| Crystal | Space group | Case | observed | Method | Calculated bandgap energy [eV] |
|---|---|---|---|---|---|
| C26H28N4O2 | P21/c | - | - | DFT-LDA | 1.86 |
| NiV | P4/mmm | - | - | rSCAN | 0.00 |
| Sn3MnO8 | R-3m | - | - | HSE06 hybrid DFT | 2.61 |
| AuAgNi6 | P4/mmm | spin polarization neglected | - | HSE06 hybrid DFT | 0.00 |
| Zn2K2Rb2SiGe | Cm | Cm atomic arrangement with 67% mixed pairs | - | HSE06 hybrid DFT | 0.82 |
| TaMo2WTe8 | Imm2 | - | - | HSE06 hybrid DFT | 0.00 |
| ZnNa2SiTe4 | I-4 | - | - | HSE06 hybrid DFT | 2.56 |
| BiPbRb | P63mc | - | - | GW (G0W0@PBE) | 0.31 |
| La3BiSe2 | P-3m1 | +1.5% biaxial strain in the (0001) plane | - | HSE06 hybrid DFT | 0.00 |
| Hf6GeAs2 | P-62m | P-62m atomic arrangement with 42% mixed pairs | - | HSE06 hybrid DFT | 0.00 |
| Pd2FeZr | I4/mmm | - | - | HSE06 hybrid DFT | 0.00 |
| tetragonal perovskite NbKO3 | - | +1.8% shear deformation between [110] and [001] | - | r2SCAN0 | 4.39 |
| InNaAsH | P63mc | - | - | HSE06 hybrid DFT | 1.65 |
| In3As2Sb | Immm | +1% (001) biaxial strain | - | TASK | 0.00 |
| Al5Au4 | P-1 | - | - | HSE06 hybrid DFT | 0.00 |
| GaIn5Te8 | I-4 | - | - | OFR2 | 0.00 |
| PbSrF6 | R-3 | - | - | HSE06 hybrid DFT | 6.11 |
| Sc4NO3 | Pm-3m | - | - | r2SCAN+rVV10 | 0.00 |
| La2MnPt3As4 | P-4m2 | spins alternating (110) planes | - | HSE06 hybrid DFT | 0.00 |
| SiSn | P63mc | - | - | SCAN | 0.40 |
| V2C | P-3m1 | - | VC0.5 (alloy, orthorhombic, Pbcn): band gap 0 eV (a metal, no gap) | r2SCAN meta-GGA | 0.00 |
| PbRu2Y3 | P4/mmm | - | - | HSE06 hybrid DFT | 0.00 |
| Mn6Zr2B | Fm-3m | up-up-down spin configuration | - | MVS | 0.00 |
| CdCu2GeS4 | Fmm2 | - | CdCu2GeS4 (orthorhombic wurtzite-like, Pmn21): band gap 2.05 eV (quoted from earlier experiment) | SCAN0 | 2.57 |